crystal	symmetry	system	theory	remark	theoretical energy band gap [eV]	experimental value
Nb6Mo5Mn(001)	Immm	film thickness 20.2 Å	hybrid DFT (HSE06)	-	0.0	-
WAg(100)	Cmme	film thickness 4.7 Å	DFT (r2SCAN)	-	0.0	-
RuB	-	film, in (10-10) orientation,, t ≈ 12 Å, outermost B atoms replaced with Ga	HSEsol	-	0.0	-
VS(010)	Pnma	film thickness 9.5 Å	HISS	-	0.0	-
VMo(100)	Pmmn	film thickness 9.2 Å	HISS	-	0.0	-
MoRu6(001)	C2/m	film thickness 11.9 Å	MS1	-	0.0	-
Pt2Cu(001)	Pnma	film thickness 16.2 Å	hybrid DFT (HSE06)	-	0.0	-
V2Ti2O7	P-1	-	hybrid DFT (HSE06)	doubtful: the cells may be in different spin or electronic states, so their differences needn't come from the stated change	1.6	-
orthorhombic LaTiO3(100)	-	film thickness 11.2 Å	DFT (r2SCAN)	-	0.0	bulk LaTiO3 (Pnma): band gap 0.1 eV (300 K, optical conductivity)
ordered LaGa0.8Al0.2(101)	P4/mmm	film thickness 7.3 Å	DFT (PBEsol)	-	0.0	-
Lu2PdPtSi2	Pc	-	vdW-DF-cx	-	0.0	-
Ca2AlNbO6	P21/c	(010) surface, 5.4 Å film	hybrid DFT (HSE06)	-	4.7	-